NiCoTiSi6 in #156, under 2.5 GPa / PET-MAD-S 1.6 (machine-learned potential) / mean atomic volume: 13.6 Å^3/atom
PbAuO2 in #194, ε_[0001] = -0.8%, uniaxial / PET-MAD-S 1.6 (machine-learned potential) / mean atomic volume: 18.1 Å^3/atom
hexagonal GaN, (11-20)-plane biaxial strain: +2.4% / PET-OMat-S (machine-learned potential) / mean atomic volume: 12.2 Å^3/atom; vs experiment: unstrained GaN (P63mc): volume 11.52 Å³/atom (diffraction)
CoPdSi2 in #11, ε_[100] = +1.5%, uniaxial / PET-OMAD-S (machine-learned potential) / mean atomic volume: 13.0 Å^3/atom
L12 CuAu3 / r2SCAN / mean atomic volume: 16.1 Å^3/atom; vs experiment: volume 15.76 Å³/atom (diffraction)
ordered In0.75Ga0.25N in #156 / PBEsol / mean atomic volume: 14.5 Å^3/atom
ilmenite-type TaLiO3 / PBE / mean atomic volume: 11.5 Å^3/atom; vs experiment: TaLiO3 (R3c): volume 10.57 Å³/atom (293 K, diffraction)
α-HfNBr, under 8 GPa / PBE+D3(BJ) / mean atomic volume: 18.2 Å^3/atom; vs experiment: HfNBr (Pmmn) at ambient pressure: volume 21.12 Å³/atom (diffraction)
ordered Ta0.4Nb0.6N in #166, under 10 GPa / PET-OMat-S (machine-learned potential) / mean atomic volume: 10.6 Å^3/atom
WTiK2O6 in #160 / PET-OMAD-S (machine-learned potential) / mean atomic volume: 12.1 Å^3/atom
Al2BiLaO6 in #125 / r2SCAN / mean atomic volume: 10.8 Å^3/atom
tetragonal LaC2 in #139, ε_[001] = -0.8%, uniaxial / MACE-MPA-0 (machine-learned potential) / mean atomic volume: 17.1 Å^3/atom; vs experiment: unstrained LaC2 (I4/mmm): volume 16.95 Å³/atom (diffraction)
B6AsSb5 in #156 / SevenNet-0 (machine-learned potential) / mean atomic volume: 17.6 Å^3/atom
V2Cr2W2Si5 in Ibam / PBE / mean atomic volume: 13.2 Å^3/atom
ordered Ga0.5Al0.5N in #156 / PBEsol / mean atomic volume: 10.9 Å^3/atom
ordered In0.5Ga0.5S0.125Se0.875 in #156, (0001)-plane biaxial strain: +0.75% / r2SCAN+D3(BJ) / mean atomic volume: 26.9 Å^3/atom